At the DFT-r2SCAN level, Pd13Te3 [Fd-3m] shows a magnetic moment per atom of 0.00 μB per atom.
According to Boltzmann equation in r2SCAN, RaGeO3 [R-3m] has a relative coherence contribution to the lattice thermal conductivity at room temperature (BTE, r2SCAN) of 8.22 %, a κph anisotropy (most conductive over least conductive direction) at room temperature in r2SCAN of 1.17, a lowest directional κL at room temperature (r2SCAN) of 4.08 W/m-K, a mean relative phonon linewidth at room temperature (r2SCAN) of 3.1 % and a BTE-calculated mean phonon thermal conductivity κph at room temperature using the r²SCAN functional of 4.31 W/m-K.
According to r2SCAN0, of the electrons alone, at long wavelengths, double perovskite strontium aluminum niobate has an optical anisotropy Δn of 0.000 and a real part of the refractive index of 1.960.
At the DFT-HSE06 level, BaBiBS4 [C2/m] shows a computed energy band gap of 2.78 eV. When it is measured, the band gap is 2.34 eV (experimental value quoted from Geng et al.).